DFT-PBEsol predicts that HgBe3S2Te2 in No. 8 has a formation energy of -0.52 eV per atom.
SCAN gives CsNaSe in P-6m2 a formation energy of -1.21 eV per atom.
r²SCAN+rVV10 gives Ni2CuIn3 in Cmmm a formation energy of -0.18 eV per atom.
DFT (r2SCAN) predicts that V2NbCN2 in No. 44 has a formation energy of -0.88 eV per atom.
TM gives Mg2SeCl2 in No. 164 (remark: doubtful: it includes the strain energy of another functional's geometry) a formation energy of -1.71 eV per atom.
DFT-PBEsol gives SrCdCu2As2 in P-3m1 a formation energy of -0.41 eV per atom.
vdW-DF3-opt2 gives CdAsP in P3m1 a formation energy of 0.12 eV per atom.
DFT (r2SCAN) predicts that CdSnBiSb in No. 24 has a formation energy of -0.02 eV per atom.
rVV10 gives Nb2SnSe6 in No. 164 a formation energy of -0.57 eV per atom.
DFT (r2SCAN) predicts that Sr2BN2Br in R-3m has a formation energy of -1.67 eV per atom.
DFT (LDA) predicts that In4AlP5 in No. 119 (remark: doubtful: it includes the strain energy of another functional's geometry) has a formation energy of -0.28 eV per atom.
DFT (LDA) gives Mo2GaC in P-6m2 (remark: doubtful: it includes the strain energy of another functional's geometry) a formation energy of -0.12 eV per atom.
DFT-PBEsol predicts that BaCaCdTe3 in Cmcm has a formation energy of -1.27 eV per atom.
DFT-PBEsol gives ZnGeN2 in No. 166 a formation energy of 0.09 eV per atom.
N12 predicts that Ag2HgPbTe4 in I-42m has a formation energy of -0.05 eV per atom.
hybrid DFT (HSE06) gives Zr2TaC2 in No. 15 a formation energy of -0.87 eV per atom.
DFT-PBEsol gives CuAlS2 in P63/mmc a formation energy of -0.73 eV per atom.
DFT (LDA) predicts that CdInAsS in No. 160 (remark: doubtful: it includes the strain energy of another functional's geometry) has a formation energy of -0.41 eV per atom.
BEEF-vdW gives TaSi2CGe2 in No. 44 a formation energy of 0.31 eV per atom.
hybrid DFT (HSE06) gives ZnGePAs in No. 160 (remark: doubtful: it includes the strain energy of another functional's geometry) a formation energy of -0.21 eV per atom.
AM05 predicts that Mg4NiGa in No. 97 has a formation energy of -0.16 eV per atom.
r²SCAN+SOC predicts that CaLaAgCu in No. 216 has a formation energy of -0.19 eV per atom.
DFT (r2SCAN) gives Cs2Li2SnO4 in No. 12 a formation energy of -1.77 eV per atom.
RPA@r²SCAN predicts that HAlO2 in No. 36 has a formation energy of -2.54 eV per atom. Experimentally, it has a formation enthalpy of -994.2 kJ/mol (powder, 298 K, high-temperature oxide-melt drop solution calorimetry).
PET-OMAD-S (machine-learned potential) gives Mg5In in No. 189 a formation energy of -0.05 eV per atom.
DFT-PBEsol gives SrZn2F6 in No. 12 a formation energy of -2.83 eV per atom.
PBEsol+D3 gives Ni2In-type CaH2 in P63/mmc (started as P63/mmc) a formation energy of -0.73 eV per atom. When CaH2 (Pnma) is measured, the formation enthalpy is -0.627 eV/atom.
DFT-PBEsol gives Sc4C2SbP in No. 187 a formation energy of -0.87 eV per atom.
r²SCAN+SOC gives Sr2Ag in No. 140 a formation energy of -0.17 eV per atom.
WC gives Ti3Ru4Cu in No. 47 (remark: doubtful: it includes the strain energy of another functional's geometry) a formation energy of -0.48 eV per atom.
optB86b-vdW gives Pb2C in I-4m2 a formation energy of 1.08 eV per atom.
r²SCAN+D4 gives Ag2H6N2IBr in No. 6 a formation energy of -0.44 eV per atom.